## La10OSe14 (I41/acd), cell and ions relaxed in r2SCAN+rVV10
r²SCAN0 results
calculated minimum direct band gap: 3.25 eV

## NaIn(TeO3)2 (Pbca), geometry optimized with r2SCAN
LC-ωPBE results
calculated minimum direct band gap: 9.53 eV

## cadmoselite (CdSe), cell and ions relaxed in r2SCAN+rVV10
LC-ωPBE results
calculated minimum direct band gap: 6.06 eV
lab value: band gap = 1.75 eV (hexagonal)

## chalcopyrite CdGeP2 (I-42d)
HSE06+D3 results
calculated minimum direct band gap: 1.95 eV
lab value: band gap = 1.72 eV (chalcopyrite, 298 K, direct)

## Cu3PS4 (Pmn21)
B3LYP results
calculated minimum direct band gap: 2.60 eV

## RbCoF3 (Pm-3m)
revPBE+D3 results
calculated minimum direct band gap: 0.85 eV

## scheelite-type SrMoO4 (I41/a)
PBEsol results
calculated minimum direct band gap: 3.72 eV

## TiBr2 (P-3m1)
HSEsol results
calculated minimum direct band gap: 2.52 eV

## AlVTe2O8 (P21/c)
r²SCAN0 results
calculated minimum direct band gap: 5.18 eV
lab value: band gap = 2.9 eV (UV-vis diffuse reflectance)

## cubic perovskite SrGeO3
B3LYP results
calculated minimum direct band gap: 2.54 eV
lab value: smallest direct gap = 3.5 eV (cubic perovskite)

## SrMgF4 (P21), geometry optimized with r2SCAN
CAM-B3LYP results
calculated minimum direct band gap: 12.31 eV

## NaSb (P21/c), cell and ions relaxed in r2SCAN+rVV10
r²SCANh results
calculated minimum direct band gap: 1.28 eV
lab value: band gap = 0.8 eV (monoclinic, approximate)

## seligmannite PbCuAsS3, geometry optimized with r2SCAN
B3LYP results
calculated minimum direct band gap: 2.09 eV
lab value: band gap = 1.33 eV (295 K)

## BaV2O6·H2O (P212121), geometry optimized with r2SCAN
DD-RSH-CAM with spin-orbit coupling results
calculated minimum direct band gap: 6.85 eV

## KEuPSe4 (P21/m), on the r2SCAN+rVV10 structure
B3LYP results
calculated minimum direct band gap: 1.76 eV
lab value: optical gap = 1.88 eV (at an unstated temperature)

## α-NaSbS2
HSE06 results
calculated minimum direct band gap: 1.68 eV
lab value: NaSbS2 (alloy, Fm-3m): smallest direct gap = 2.0 eV (film, optical absorption)

## Bi2Ge3O9 (P63/m)
HSE06, corrected for spin-orbit coupling results
calculated minimum direct band gap: 4.53 eV

## CsInCl3 (I4/m), cell and ions relaxed in r2SCAN+rVV10
PBE0 results
calculated minimum direct band gap: 3.35 eV
lab value: optical gap = 3.0 eV (charge-ordered distorted double perovskite, 300 K, optical absorbance)

## cubic Zr3N4, geometry optimized with r2SCAN
r²SCAN0 results
calculated minimum direct band gap: 2.51 eV
lab value: band gap = 1.6 eV (cubic Th3P4 type, direct; spectroscopy combined with theory, soft X-ray spectroscopy)

## PbCl2-type SnCl2, cell and ions relaxed in r2SCAN+rVV10
HSE06 results
calculated minimum direct band gap: 4.16 eV
lab value: band gap = 3.9 eV

## alpha-CaB4O7
PBE results
calculated minimum direct band gap: 5.64 eV

## trigonal Mg3Bi2
r²SCANh results
calculated minimum direct band gap: 0.73 eV

## yttrium aluminum garnet (Y3Al5O12), geometry optimized with r2SCAN
LC-ωPBE results
calculated minimum direct band gap: 11.89 eV
lab value: optical gap = 6.4 eV (garnet, single crystal)

## CsLu7Se11 (Cmce), cell and ions relaxed in r2SCAN+rVV10
CAM-B3LYP results
calculated minimum direct band gap: 5.04 eV

## CsSbS2 (P21/c)
optB88-vdW results
calculated minimum direct band gap: 1.95 eV

## marcasite-type OsP2 (Pnnm), on the r2SCAN structure
G0W0@HSE06 results
calculated minimum direct band gap: 1.68 eV

## Na6Si3OS8 (P21/c), geometry optimized with r2SCAN
PBE0 results
calculated minimum direct band gap: 5.39 eV

## ZnSb2O6 (P42/mnm), on the r2SCAN structure
LC-ωPBE results
calculated minimum direct band gap: 8.34 eV
lab value: band gap = 3.38 eV (tri-rutile, single crystal, optical absorption)

## AlCl3 (C2/m)
HSE06 results
calculated minimum direct band gap: 7.01 eV

## CoBr2 (P-3m1), on the r2SCAN+U+rVV10 structure
LC-ωPBE results
calculated minimum direct band gap: 8.65 eV
lab value: CoBr2 (P-3m1): band gap = 3.0 eV (film, 1 layer, scanning tunnelling spectroscopy)

## β-GeS2 (P21/c), on the r2SCAN+rVV10 structure
DD-RSH-CAM with spin-orbit coupling results
calculated minimum direct band gap: 4.38 eV

## alpha-SnO (P4/nmm)
PBE results
calculated minimum direct band gap: 1.93 eV
lab value: smallest direct gap = 2.5 eV